Calculated properties

Compound	Space group	System	Method	Remark	Result	measured
Mg2ZnCl6	-	Se on the Cl site (next to 1 Mg and 2 Zn) in a sheet, 1 in 18	LDA	doubtful: it includes the strain energy of another functional's geometry	substitution energy 3.43 eV	-
Ga2AlP2Sb	P3m1	-	PBEsol	-	compression modulus 71 GPa	-
NbMoSe4	Pmma	2D slab, 3 layers	PBE+D3(BJ)	-	average nearest-neighbor distance 2.548 Å; separation of the outermost nuclei along the surface normal 16.04 Å; average spacing between neighboring layers 6.300 Å	-
rutile SnO2	-	-	PW91	-	theoretical smallest direct gap 1.093 eV	band gap 3.6 eV (bulk)
t-ZrO2	-	(100)-oriented surface, 7.2 Å film	RPBE	doubtful: it includes the strain energy of another functional's geometry	γ_surf 0.79 J m⁻²	ZrO2 (tetragonal, P42/nmc): mean surface energy 0.9 J/m² (powder, nanostructure, surface enthalpy, nanocrystalline, area from XRD crystallite size, oxide melt solution calorimetry)
NaNO2	Imm2	(010) surface, 10.8 Å film	PBE0@PBE	-	theoretical bandgap 4.72 eV	bulk NaNO2 (Imm2): optical gap 3.22 eV (77 K, optical absorption onset)
Zn2SeTe	R3m	-	r2SCAN	-	unit-cell edge length a 4.170 Å; unit-cell edge length c 20.39 Å	-
AlCu	P4/mmm	(110)-oriented surface, 15.8 Å film	PBE	doubtful: it includes the strain energy of another functional's geometry	γ_surf 0.98 J m⁻²	-
A-type Lu2O3	-	-	PBE	-	unit-cell edge length a 3.564 Å; unit-cell edge length c 5.763 Å; theoretical density 10.42 g/cm^3; average nearest-neighbor distance 2.217 Å; shortest nearest-neighbor distance 2.143 Å	Lu2O3 (Ia-3): density 9.4 g/cm³ (powder)
WMoSe4	C2/m	2D slab, 1 layer	r²SCAN+D3(BJ)	-	E_vac − E_VBM 5.38 eV	-
CdZnSSe	P3m1	(11-20)-oriented surface, 8.2 Å film	PBE0@PBE	-	theoretical bandgap 3.52 eV	Cd0.5Zn0.5S0.5Se0.5 (wurtzite, P63mc): band gap 2.45 eV (film, 300 K, optical transmission)
SrO	-	(001) thin film, about 13 Å thick, with Co for the outermost Sr	PBEsol	-	average nearest-neighbor distance 2.208 Å; separation of the outermost nuclei along the surface normal 9.734 Å; substituent–host NN distance in the slab 1.970 Å	-